{"compound": "PbFCl-type SmOCl", "system": "+0.8% isotropic strain within the (110) plane", "method": "PBEsol", "cell parameter a [Å]": 3.923, "length of lattice vector c [Å]": 6.761, "ρ [g/cc]": 6.441, "mean nearest-neighbour distance [Å]": 2.542, "smallest first-neighbour distance of samarium [Å]": 2.285, "distance from samarium to the furthest atom in its first coordination sphere [Å]": 2.285, "measured": "unstrained SmOCl (P4/nmm): a = 3.982, c = 6.721 Å (powder X-ray diffraction)"}
{"compound": "Pd4PtCo4Fe3", "space_group": "Pmm2", "system": "-1.5% isotropic strain within the (010) plane", "method": "PBEsol", "cell parameter a [Å]": 3.653, "unit-cell parameter b [Å]": 3.778, "length of lattice vector c [Å]": 10.81, "ρ [g/cc]": 11.40, "mean nearest-neighbour distance [Å]": 2.548, "smallest first-neighbour distance of palladium [Å]": 2.510}
{"compound": "SnSiO4", "space_group": "P21", "system": "-0.5% biaxial strain in the (010) plane", "method": "PBEsol", "cell parameter a [Å]": 5.304, "unit-cell parameter b [Å]": 4.243, "length of lattice vector c [Å]": 7.769, "ρ [g/cc]": 4.004, "mean nearest-neighbour distance [Å]": 1.744, "smallest first-neighbour distance of tin [Å]": 1.938}
{"compound": "TiZnCdSe4", "space_group": "I-4", "system": "+3% isotropic strain within the (001) plane", "method": "PBEsol", "cell parameter a [Å]": 5.735, "length of lattice vector c [Å]": 10.95, "ρ [g/cc]": 4.994, "mean nearest-neighbour distance [Å]": 2.450, "smallest first-neighbour distance of selenium [Å]": 2.406, "distance from selenium to the furthest atom in its first coordination sphere [Å]": 2.640}
{"compound": "monoclinic Bi2Rh", "system": "-3% isotropic strain within the (001) plane", "method": "r2SCAN", "cell parameter a [Å]": 6.746, "unit-cell parameter b [Å]": 6.660, "length of lattice vector c [Å]": 7.099, "ρ [g/cc]": 12.01, "mean nearest-neighbour distance [Å]": 2.680, "smallest first-neighbour distance of rhodium [Å]": 2.671, "measured": "Bi2Rh (monoclinic alpha phase, P21/c): a = 6.924, b = 6.795, c = 6.959 Å (single crystal, single-crystal X-ray diffraction, on the paper's own axes); unstrained Bi2Rh (arsenopyrite, P21/c): density = 11.86 g/cm³ (298 K)"}
{"compound": "Sn2Si5C2Ge5", "space_group": "R3m", "system": "+2% uniaxial strain along [0001]", "method": "PBE", "cell parameter a [Å]": 3.833, "length of lattice vector c [Å]": 68.21, "ρ [g/cc]": 4.391, "mean nearest-neighbour distance [Å]": 2.288, "smallest first-neighbour distance of silicon [Å]": 1.926, "distance from silicon to the furthest atom in its first coordination sphere [Å]": 2.452}
{"compound": "CuCo2Ru", "space_group": "Imm2", "method": "PBEsol", "cell parameter a [Å]": 2.544, "unit-cell parameter b [Å]": 8.140, "length of lattice vector c [Å]": 4.416, "ρ [g/cc]": 10.26, "mean nearest-neighbour distance [Å]": 2.503, "smallest first-neighbour distance of cobalt [Å]": 2.502}
{"compound": "GeSi2", "space_group": "P-3m1", "system": "-2% isotropic strain within the (0001) plane", "method": "PBEsol", "cell parameter a [Å]": 3.817, "length of lattice vector c [Å]": 9.607, "ρ [g/cc]": 3.529, "mean nearest-neighbour distance [Å]": 2.349, "smallest first-neighbour distance of silicon [Å]": 2.342, "distance from silicon to the furthest atom in its first coordination sphere [Å]": 2.357}
{"compound": "rock-salt CsCl", "system": "+0.5% uniaxial strain parallel to [111]", "method": "PBEsol", "cell parameter a [Å]": 6.903, "ρ [g/cc]": 3.400, "mean nearest-neighbour distance [Å]": 3.452, "smallest first-neighbour distance of cesium [Å]": 3.452, "distance from cesium to the furthest atom in its first coordination sphere [Å]": 3.452, "avg. transverse strain εT [%]": -0.192, "measured": "unstrained CsCl (halite type, Fm-3m): density = 3.23 g/cm³ (high-temperature phase); unstrained CsCl (β (B1, rock-salt), Fm-3m): a = 7.11 Å (high-temperature phase, above 730 K)"}
{"compound": "Hf3ZrC4", "space_group": "Cmmm", "system": "+3% uniaxial strain along [100]", "method": "PBEsol", "cell parameter a [Å]": 6.733, "unit-cell parameter b [Å]": 9.200, "length of lattice vector c [Å]": 3.244, "ρ [g/cc]": 11.15, "mean nearest-neighbour distance [Å]": 2.297, "smallest first-neighbour distance of hafnium [Å]": 2.289}
{"compound": "ZrHfCN", "space_group": "P-6m2", "method": "PBE", "cell parameter a [Å]": 3.223, "length of lattice vector c [Å]": 11.04, "ρ [g/cc]": 9.891, "mean nearest-neighbour distance [Å]": 2.289, "smallest first-neighbour distance of carbon [Å]": 2.267, "distance from carbon to the furthest atom in its first coordination sphere [Å]": 2.342}
{"compound": "Ti3WSi4", "space_group": "Pmm2", "system": "at p = 6 GPa", "method": "r2SCAN", "cell parameter a [Å]": 2.946, "unit-cell parameter b [Å]": 8.094, "length of lattice vector c [Å]": 4.773, "ρ [g/cc]": 6.417, "mean nearest-neighbour distance [Å]": 2.596, "smallest first-neighbour distance of tungsten [Å]": 2.579}
{"compound": "Al2EuSi2", "space_group": "P-3m1", "method": "PBE", "cell parameter a [Å]": 4.192, "length of lattice vector c [Å]": 7.002, "ρ [g/cc]": 4.084, "mean nearest-neighbour distance [Å]": 2.627, "smallest first-neighbour distance of aluminum [Å]": 2.522, "distance from aluminum to the furthest atom in its first coordination sphere [Å]": 2.586, "measured": "a = 4.178, c = 7.249 Å (single crystal, 298 K, single-crystal X-ray diffraction)"}
{"compound": "AlFeBi2O6", "space_group": "R3", "system": "+0.75% isotropic strain within the (0001) plane", "method": "PBE", "cell parameter a [Å]": 5.581, "length of lattice vector c [Å]": 13.80, "ρ [g/cc]": 7.987, "mean nearest-neighbour distance [Å]": 2.008, "smallest first-neighbour distance of oxygen [Å]": 1.901, "distance from oxygen to the furthest atom in its first coordination sphere [Å]": 2.022}
{"compound": "HgCdSTe", "space_group": "Pmm2", "system": "-1% isotropic strain within the (001) plane", "method": "PBE", "cell parameter a [Å]": 4.420, "unit-cell parameter b [Å]": 4.431, "length of lattice vector c [Å]": 12.67, "ρ [g/cc]": 6.326, "mean nearest-neighbour distance [Å]": 2.695, "smallest first-neighbour distance of sulfur [Å]": 2.596}
{"compound": "trigonal BaSi2", "method": "PBE", "cell parameter a [Å]": 4.071, "length of lattice vector c [Å]": 5.342, "ρ [g/cc]": 4.191, "mean nearest-neighbour distance [Å]": 2.735, "smallest first-neighbour distance of barium [Å]": 3.309, "distance from barium to the furthest atom in its first coordination sphere [Å]": 3.309, "measured": "a = 4.047, c = 5.33 Å (high-pressure form, EuGe2 type, X-ray diffraction), density = 4.26 g/cm³ (high-pressure form, EuGe2 type)"}
{"compound": "ScInV2O8", "space_group": "P-3m1", "method": "PBE+U", "cell parameter a [Å]": 5.751, "length of lattice vector c [Å]": 5.991}
{"compound": "NaKI2", "space_group": "R-3m", "system": "-1.5% isotropic strain within the (0001) plane", "method": "PBEsol", "cell parameter a [Å]": 4.643, "length of lattice vector c [Å]": 23.75, "ρ [g/cc]": 3.549, "mean nearest-neighbour distance [Å]": 3.279, "smallest first-neighbour distance of sodium [Å]": 3.222, "distance from sodium to the furthest atom in its first coordination sphere [Å]": 3.222}
{"compound": "AlGa3As4", "space_group": "I-42m", "method": "PBEsol", "cell parameter a [Å]": 5.689, "length of lattice vector c [Å]": 11.38, "ρ [g/cc]": 4.832, "mean nearest-neighbour distance [Å]": 2.461, "smallest first-neighbour distance of arsenic [Å]": 2.459, "distance from arsenic to the furthest atom in its first coordination sphere [Å]": 2.465}
{"compound": "Si3C2Ge", "space_group": "P3m1", "method": "rev-vdW-DF2", "cell parameter a [Å]": 3.035, "length of lattice vector c [Å]": 20.85, "ρ [g/cc]": 3.611, "mean nearest-neighbour distance [Å]": 1.984}
{"compound": "Au2Na4SbAs", "space_group": "Amm2", "system": "-1.5% isotropic strain within the (100) plane", "method": "PBE", "cell parameter a [Å]": 6.026, "unit-cell parameter b [Å]": 9.022, "length of lattice vector c [Å]": 7.205, "ρ [g/cc]": 5.787, "mean nearest-neighbour distance [Å]": 2.803, "smallest first-neighbour distance of gold [Å]": 2.525}
{"compound": "CrW2Ta2Ti", "space_group": "C2/m", "system": "+3.6% uniaxial strain parallel to [100]", "method": "PBEsol", "cell parameter a [Å]": 9.015, "unit-cell parameter b [Å]": 5.134, "length of lattice vector c [Å]": 5.090, "ρ [g/cc]": 14.20, "mean nearest-neighbour distance [Å]": 2.699, "smallest first-neighbour distance of titanium [Å]": 2.545}
{"compound": "ScLuSi2O7", "space_group": "C2", "method": "PBE", "cell parameter a [Å]": 6.663, "unit-cell parameter b [Å]": 8.715, "length of lattice vector c [Å]": 4.740, "ρ [g/cc]": 4.794, "mean nearest-neighbour distance [Å]": 1.735, "lattice parameter β (conventional cell) [degrees]": 102.3}
{"compound": "hcp Cu", "space_group": "P63/mmc", "system": "-2% biaxial strain in the (0001) plane", "method": "PBEsol", "cell parameter a [Å]": 2.464, "length of lattice vector c [Å]": 4.204, "ρ [g/cc]": 9.550, "mean nearest-neighbour distance [Å]": 2.464, "smallest first-neighbour distance of copper [Å]": 2.464, "distance from copper to the furthest atom in its first coordination sphere [Å]": 2.538, "measured": "unstrained Cu (Fm-3m): density = 8.93 g/cm³ (wire)"}
{"compound": "Ge2VSbTe5", "space_group": "P3m1", "method": "rev-vdW-DF2", "cell parameter a [Å]": 4.160, "length of lattice vector c [Å]": 16.67, "ρ [g/cc]": 6.355, "mean nearest-neighbour distance [Å]": 2.876, "smallest first-neighbour distance of germanium [Å]": 2.886, "distance from germanium to the furthest atom in its first coordination sphere [Å]": 3.090}
{"compound": "Sn4S7Te", "space_group": "R3m", "system": "+2% isotropic strain within the (0001) plane", "method": "PBEsol", "cell parameter a [Å]": 7.656, "length of lattice vector c [Å]": 17.70, "ρ [g/cc]": 4.585, "mean nearest-neighbour distance [Å]": 2.606, "smallest first-neighbour distance of tin [Å]": 2.572, "distance from tin to the furthest atom in its first coordination sphere [Å]": 2.890}
{"compound": "Ni2CoSi6", "space_group": "I4/mmm", "system": "+1% isotropic strain within the (110) plane", "method": "PBE", "cell parameter a [Å]": 3.822, "length of lattice vector c [Å]": 16.30, "ρ [g/cc]": 4.811, "mean nearest-neighbour distance [Å]": 2.331, "smallest first-neighbour distance of nickel [Å]": 2.337, "distance from nickel to the furthest atom in its first coordination sphere [Å]": 2.372}
{"compound": "Au4NF", "space_group": "P-43m", "system": "at p = 2.5 GPa", "method": "PBEsol", "cell parameter a [Å]": 4.768, "ρ [g/cc]": 12.57, "distance from gold to the furthest atom in its first coordination sphere [Å]": 2.156, "relative change in volume ΔV/V0 [%]": -2.551}
{"compound": "PrN2", "space_group": "Fm-3m", "system": "at 6 GPa", "method": "PBEsol", "cell parameter a [Å]": 5.637, "ρ [g/cc]": 6.263, "mean nearest-neighbour distance [Å]": 2.441}
{"compound": "AlB3N4", "space_group": "Imm2", "system": "at p = 1.5 GPa", "method": "r²SCAN+D3(BJ)", "cell parameter a [Å]": 2.628, "unit-cell parameter b [Å]": 12.35, "length of lattice vector c [Å]": 4.688, "ρ [g/cc]": 2.520, "mean nearest-neighbour distance [Å]": 1.494, "smallest first-neighbour distance of aluminum [Å]": 1.652}
{"compound": "FePtPd2Ni4", "space_group": "P4mm", "method": "r2SCAN", "cell parameter a [Å]": 3.721, "length of lattice vector c [Å]": 7.243, "ρ [g/cc]": 11.56, "mean nearest-neighbour distance [Å]": 2.521}
{"compound": "NaCl-type BaSe", "system": "at p = 0.5 GPa", "method": "r2SCAN", "cell parameter a [Å]": 6.644, "ρ [g/cc]": 4.898, "mean nearest-neighbour distance [Å]": 3.322, "smallest first-neighbour distance of barium [Å]": 3.322, "distance from barium to the furthest atom in its first coordination sphere [Å]": 3.322, "relative change in volume ΔV/V0 [%]": -1.253, "measured": "BaSe (cubic, Fm-3m) at ambient pressure: a = 6.6 Å (298 K), density = 5.02 g/cm³ (298 K)"}